First-principles data

rhombohedral Fe2Pd4GaSb (R-3m) was studied in r2SCAN, where its density equals 9.98 g/cm³, its energy above competing phases equals 153 meV/atom, its cohesive energy equals 4.16 eV/atom and its states at Fermi level equals 0.43 per eV per atom.

Within r2SCAN, tetragonal BaFeBr4 (P-42_1c) (remark: the magnetic order is undecided) is found to have a largest atomic moment of 3.44 μB, a magnetisation of 0.00 T and a lead of parallel spins over the best other order of 0.0 meV per magnetic atom.

orthorhombic TiRuS2I2 (Imm2) was studied in r2SCAN+rVV10, where its volume equals 24 Å³/atom.

Experimentally, MgSiO3 (Pbca) has a volume of 10.43 Å³/atom (diffraction). high-pressure clinoenstatite (MgSiO3) (C2/c) was studied in r2SCAN0, where its volume equals 10 Å³/atom.

Within r2SCAN+rVV10, trigonal Lu2HgTe4 (P-3m1) is found to have a bulk modulus of 30 GPa.

Within r2SCAN, orthorhombic NbNiB2 (Pnma) is found to have a mismatch between the filled Ni d states and palladium's of 0.32 eV.

tetragonal SrMgSiS4 (I-4) was studied in HSEsol, where its calculated band gap equals 3.8 eV.

Within HSE06, tetragonal NaGaH4 (I4_1/a) is found to have a calculated band gap of 4.9 eV.